LaPtGa2 [Cmcm] was studied in PET-MAD-S 1.6 (machine-learned potential), where its lowest zone-centre optic mode frequency (negative when imaginary) equals 24.55 cm-1.

In2GaAl2As5 [I-4m2] was studied in r2SCAN meta-GGA, where its electron effective mass equals 0.07 m₀.

Zn2LaAuTe4 [P2/m] (at 1 GPa) was studied in PET-OMat-S (machine-learned potential), where its average volume per atom equals 27 A^3/atom.

Ce2Co2PbGeH2 [P4mm] was studied in DFT (PBEsol) (remark: doubtful), where its density of states N(E) averaged over approximately EF ± 0.2 eV equals 1.942 states/eV per atom.

the Y-Au-Ag compound YAu4Ag2 [I4/mmm] was studied in r2SCAN meta-GGA, where its formation energy from the elements equals -0.4 eV/atom.

the zirconium aluminum germanide ZrAlGe [Cmcm] was studied in r2SCAN meta-GGA, where its average volume per atom equals 18 A^3/atom.

the Mo-Pt compound MoPt3 [Pm-3m] (biaxial ε∥ = +1.5%, (001) plane) was studied in DFT-LDA, where its density of states N(E) averaged over approximately EF ± 0.2 eV equals 1.560 states/eV per atom and its largest local spin magnetic moment μ_spin equals 0.001 μ_B.

the Zr-Cr-Rh compound ZrCrRh2 [Pmmm] was studied in PBEsol+DMFT, where its highest long-lived on-site d-electron moment in the paramagnetic (PM) phase equals 3.969 μ_B and its largest instantaneous d-shell moment m_inst equals 4.118 μ_B.

the cesium magnesium cadmium antimonide CsMg3CdSb3 [Pmm2] was studied in r2SCAN meta-GGA, where its calculated electronic band gap equals 1.0 eV.

the barium manganese oxide Ba5Mn5O13 [P4/m] was studied in PET-OMat-S (machine-learned potential) (remark: without LO-TO splitting), where its ω_max(Γ) equals 473 cm-1.

the Ti-Pt-Al compound Ti2PtAl3 [Cmmm] (+3% [100]/[010] shear strain) was studied in r2SCAN meta-GGA, where its calculated electronic band gap equals 0.0 eV.

C14H14N4O6 [P-1] was studied in HSE06+D3, where its longest N–neighbour distance in the first coordination sphere equals 1.116 angstrom.

the uranium chromium carbide UCr4C4 [I4/m] was studied in SevenNet-l3i5 (machine-learned potential), where its isotropic shear modulus μ (Hill approximation) equals 61.78 GPa, its modulus of elasticity (Hill average) equals 166.0 GPa, its elastic constant C11 equals 241.0 GPa, its elastic constant C12 equals 100.8 GPa, its elastic constant C13 equals 163.0 GPa and its elastic constant C33 equals 307.8 GPa.

SiO2 [I41/amd] (-1% uniaxial strain along [100]) was studied in HSE06 hybrid DFT, where its calculated electronic band gap equals 7.4 eV. As measured, unstrained SiO2 (phase not stated) has a band gap of 9.0 eV (indirect).

the Mo-Al compound Mo3Al4 [I4/mmm] (at the lattice parameters of Cr3Al4) was studied in r2SCAN meta-GGA, where its density of states N(E) averaged over approximately EF ± 0.2 eV equals 0.582 states/eV per atom.

Within r²SCAN0, CsO2Cl [Cmcm] (biaxial ε∥ = -3%, (100) plane) is found to have a calculated electronic band gap of 5.3 eV.

Within TM, the Sc-Nb-Mn-Fe compound ScNbMnFe [P-43m] (remark: doubtful: it includes the strain energy of another functional's geometry) is found to have a configurational energy (F-43m ordering taken as zero) of -24.29 meV/atom.

Cs2RbTaS2Se2 [Ccc2] was studied in vdW-DF-cx, where its calculated electronic band gap equals 2.6 eV.

Within HSE06 hybrid DFT, the silver zinc telluride AgZnTe2 [I-42d] (ε = +3% along [110], all other strain components zero) is found to have a calculated electronic band gap of 0.0 eV.

delafossite AgInO2 [R-3m] was studied in DFT (PBEsol) (remark: without LO-TO splitting), where its ω_max(Γ) equals 600 cm-1. In experiments on it, the highest zone-centre phonon is 614 cm⁻¹ (3-layer polytype, powder, Raman).

Within r2SCAN meta-GGA, the indium sulfide In2S [C2/m] is found to have a formation energy from the elements of -0.4 eV/atom.

Within SevenNet-l3i5 (machine-learned potential), Na3In3Ga2N6 [P-6] is found to have an average volume per atom of 15 A^3/atom.

Cd2SeTe [R3m] was studied in DFT-LDA, where its average volume per atom equals 30 A^3/atom.

Within EAM (force field), hcp Fe [P63/mmc] (+2% uniaxial strain along [1-100]) is found to have an average volume per atom of 12 A^3/atom. In the lab, unstrained Fe (Im-3m) shows a volume of 11.70 Å³/atom (8 K, diffraction).

Within evGW0@PBEsol, Ca3MgS4 [Cmmm] is found to have a calculated minimum vertical band gap of 4.467 eV and a median optical transition energy E_med of 8.581 eV.

Pb2Sn2SeS3 [I4/mmm] was studied in mTASK (remark: doubtful: the gap is so narrow that the bands may be inverted), where its electron effective mass equals 0.10 m₀.

Sb2S3 [R-3c] was studied in DFT (PBEsol) (remark: doubtful: it relaxed to a cell whose proportions differ from the given one's by over 8%), where its average volume per atom equals 26 A^3/atom. As measured, Sb2S3 (Pnma) has a volume of 24.37 Å³/atom (diffraction).

the Co-In compound CoIn2 [Fddd] (under uniaxial strain of -1.5% in the [001] direction) was studied in MACE-MPA-0 (machine-learned potential), where its energy relative to the unstrained structure equals 1.858 meV/atom and its uniaxial normal stress (compression negative) equals -2.174 GPa.

Within DFT (PBEsol), the Cr-Ga compound Cr4Ga [I4/m] is found to have a formation energy from the elements of 0.1 eV/atom.

Within DFT (PBEsol), the strontium nickel tin silicide Sr2Ni2SnSi3 [Cm] (under uniaxial strain of +0.75% in the [100] direction) is found to have an average volume per atom of 19 A^3/atom.

the Hf-Zn-Ga compound HfZn3Ga3 [R-3m] was studied in HSE06 hybrid DFT, where its density of states N(E) averaged over approximately EF ± 0.2 eV equals 0.219 states/eV per atom, its isotropic shear modulus μ (Hill approximation) equals 49.71 GPa, its modulus of elasticity (Hill average) equals 123.9 GPa, its elastic constant C11 equals 177.0 GPa, its elastic constant C12 equals 53.64 GPa and its elastic constant C13 equals 31.43 GPa.

stannite-type Cu2ZnSiTe4 (biaxial ε∥ = -1.5%, (110) plane) was studied in r2SCAN meta-GGA, where its calculated electronic band gap equals 0.3 eV. Experiment gives unstrained Cu2ZnSiTe4 (stannite, I-42m) a band gap of 1.47 eV (300 K, direct).